{"formula": "ordered ReS1.5Se0.5", "sg": "P3m1", "xc": "PBE+D3(BJ)", "density of states within about 0.2 eV of the Fermi level [states/eV per atom]": 0.758}
{"formula": "Ag5Ti3", "sg": "P4/mmm", "case": "in the unit cell of Ti3Pd5", "xc": "DFT (PBEsol)", "density of states within about 0.2 eV of the Fermi level [states/eV per atom]": 0.934, "spin polarisation near the Fermi level [%]": -4.93, "largest spin moment on one atom [μB]": 0.163}
{"formula": "In4N2PSb", "sg": "Cm", "case": "+2% biaxial strain in the (001) plane, other dimensions held", "xc": "DFT (r2SCAN)", "density of states within about 0.2 eV of the Fermi level [states/eV per atom]": 0.188, "energy relative to the unstrained cell [meV/atom]": 9.084, "mean in-plane stress, positive in tension [GPa]": 3.081}
{"formula": "GaBSb2", "sg": "R3m", "xc": "TPSS", "density of states within about 0.2 eV of the Fermi level [states/eV per atom]": 0.053}
{"formula": "TiWO4", "sg": "Cmmm", "xc": "SCAN", "density of states within about 0.2 eV of the Fermi level [states/eV per atom]": 0.611}
{"formula": "NiPd2PtSi4", "sg": "Pm", "xc": "DFT-LDA", "density of states within about 0.2 eV of the Fermi level [states/eV per atom]": 0.273}
{"formula": "RuSi2", "sg": "Fm-3m", "xc": "DFT-LDA", "density of states within about 0.2 eV of the Fermi level [states/eV per atom]": 0.727, "mean Fermi velocity [10⁵ m/s]": 5.747}
{"formula": "AlTlZrAs2", "sg": "P-4m2", "xc": "DFT (PBEsol)", "density of states within about 0.2 eV of the Fermi level [states/eV per atom]": 0.743}
{"formula": "zinc-blende BiGa", "case": "-0.5% uniaxial strain parallel to [110]", "xc": "rSCAN", "density of states within about 0.2 eV of the Fermi level [states/eV per atom]": 0.060}
{"formula": "AgCuAl2", "sg": "Pmm2", "xc": "DFT (PBE)", "density of states within about 0.2 eV of the Fermi level [states/eV per atom]": 0.258, "mean Fermi velocity [10⁵ m/s]": 8.482, "shear modulus (Hill average) [GPa]": 34.80, "Young's modulus (Hill average) [GPa]": 93.45, "Poisson's ratio (Hill average)": 0.343, "longitudinal speed of sound in a polycrystal [km/s]": 4.888}
{"formula": "NiPtGeSi", "sg": "P2_1/m", "case": "-0.75% (100) biaxial strain", "xc": "DFT (PBE)", "density of states within about 0.2 eV of the Fermi level [states/eV per atom]": 0.338, "energy relative to the unstrained cell [meV/atom]": 1.005, "mean in-plane stress, positive in tension [GPa]": -1.444}
{"formula": "MoNb2HfN4", "sg": "P2/m", "xc": "WC", "density of states within about 0.2 eV of the Fermi level [states/eV per atom]": 0.270}
{"formula": "D022 Al3Ta", "sg": "I4/mmm", "case": "-2% uniaxial strain parallel to [110]", "xc": "DFT (PBEsol)", "density of states within about 0.2 eV of the Fermi level [states/eV per atom]": 0.153, "mean Fermi velocity [10⁵ m/s]": 3.566, "energy relative to the unstrained cell [meV/atom]": 6.361, "uniaxial stress, positive in tension [GPa]": -6.744}
{"formula": "fcc Au", "xc": "DFT (PBEsol)", "density of states within about 0.2 eV of the Fermi level [states/eV per atom]": 0.284, "mean Fermi velocity [10⁵ m/s]": 13.38, "shear modulus (Hill average) [GPa]": 26.10, "Young's modulus (Hill average) [GPa]": 74.58, "elastic constant C11 [GPa]": 193.8, "elastic constant C12 [GPa]": 164.7, "expt.": "shear modulus 28 GPa (fcc, polycrystal), Young's modulus 78 GPa (fcc), C11 192.5 GPa (single crystal), C12 162.98 GPa (single crystal, 296.5 K)"}
{"formula": "ordered TiS1.5Se0.5", "sg": "P3m1", "case": "in the unit cell of Mo2S3Se", "xc": "PBE+D3(BJ)", "density of states within about 0.2 eV of the Fermi level [states/eV per atom]": 0.370}
{"formula": "NiAs-type CrTe", "sg": "P63/mmc", "xc": "DFT (PBE)", "remark": "not the ground state", "density of states within about 0.2 eV of the Fermi level [states/eV per atom]": 1.233, "largest spin moment on one atom [μB]": 3.348, "expt.": "ordered moment 2.45 μB (NiAs type, for Cr)"}
{"formula": "Co4NbW", "sg": "F-43m", "xc": "DFT (PBEsol)", "density of states within about 0.2 eV of the Fermi level [states/eV per atom]": 1.684, "spin polarisation near the Fermi level [%]": -7.49, "largest spin moment on one atom [μB]": 0.196}
{"formula": "rutile-type CrO2", "xc": "DFT (r2SCAN)", "density of states within about 0.2 eV of the Fermi level [states/eV per atom]": 0.169, "spin polarisation near the Fermi level [%]": 100, "largest spin moment on one atom [μB]": 2.266}
{"formula": "Ni2PtTiSi4", "sg": "Pm", "case": "in the unit cell of ZrPtNi2Si4", "xc": "DFT (PBEsol)", "density of states within about 0.2 eV of the Fermi level [states/eV per atom]": 0.423}
{"formula": "TlZnGd", "sg": "P6_3/mmc", "case": "+0.8% (0001) biaxial strain", "xc": "PBE+U", "remark": "doubtful", "density of states within about 0.2 eV of the Fermi level [states/eV per atom]": 0.452, "spin polarisation near the Fermi level [%]": -11.59}
{"formula": "HfNbSe2Te2", "case": "sheet", "xc": "DFT (PBEsol)", "density of states within about 0.2 eV of the Fermi level [states/eV per atom]": 0.510}
{"formula": "fcc Ti", "xc": "revPBE", "density of states within about 0.2 eV of the Fermi level [states/eV per atom]": 1.766, "mean Fermi velocity [10⁵ m/s]": 3.262, "shear modulus (Hill average) [GPa]": 35.20, "Young's modulus (Hill average) [GPa]": 94.78, "elastic constant C11 [GPa]": 123.8, "elastic constant C12 [GPa]": 92.16, "expt.": "Ti (P63/mmc): Young's modulus 116 GPa (ultrasonic pulse-echo); Ti (alpha, hcp, P63/mmc): shear modulus 44 GPa (commercially pure)"}
{"formula": "Ga4N3As", "sg": "Cm", "xc": "DFT-LDA", "density of states within about 0.2 eV of the Fermi level [states/eV per atom]": 0.076}
{"formula": "MoTi3Si4", "sg": "Pm", "xc": "DFT (PBEsol)", "density of states within about 0.2 eV of the Fermi level [states/eV per atom]": 0.603}
{"formula": "SbVF8", "sg": "C2/m", "xc": "PBE+D3(BJ)", "remark": "doubtful", "density of states within about 0.2 eV of the Fermi level [states/eV per atom]": 0.128, "spin polarisation near the Fermi level [%]": 19.75}
{"formula": "MoHfTi2C4", "sg": "C2/m", "xc": "WC+SOC", "density of states within about 0.2 eV of the Fermi level [states/eV per atom]": 0.340}
{"formula": "PtPdSi2", "sg": "Pmc21", "case": "+1.2% biaxial strain in the (010) plane", "xc": "DFT (PBE)", "density of states within about 0.2 eV of the Fermi level [states/eV per atom]": 0.253, "energy relative to the unstrained cell [meV/atom]": 3.114, "mean in-plane stress, positive in tension [GPa]": 2.622}
{"formula": "PtCoFe6", "sg": "P4/mmm", "xc": "revPBE", "density of states within about 0.2 eV of the Fermi level [states/eV per atom]": 0.613, "spin polarisation near the Fermi level [%]": -46.37, "largest spin moment on one atom [μB]": 2.726}
{"formula": "NiIrMn6N2", "sg": "P4/mmm", "xc": "LDA (VWN)+SOC", "density of states within about 0.2 eV of the Fermi level [states/eV per atom]": 1.166}
{"formula": "Fe3OsB4", "sg": "Pm", "case": "+2% (001) biaxial strain, out-of-plane dimension fixed", "xc": "DFT (PBE)", "density of states within about 0.2 eV of the Fermi level [states/eV per atom]": 0.760, "spin polarisation near the Fermi level [%]": -53.16, "largest spin moment on one atom [μB]": 1.857, "mean in-plane stress, positive in tension [GPa]": 11.45}
{"formula": "Al2Zn2Cs", "sg": "I4/mmm", "xc": "r2SCAN+D3(BJ)", "density of states within about 0.2 eV of the Fermi level [states/eV per atom]": 0.581}
{"formula": "TiWS2Te2", "case": "isolated sheet", "xc": "DFT (PBE)", "density of states within about 0.2 eV of the Fermi level [states/eV per atom]": 0.681}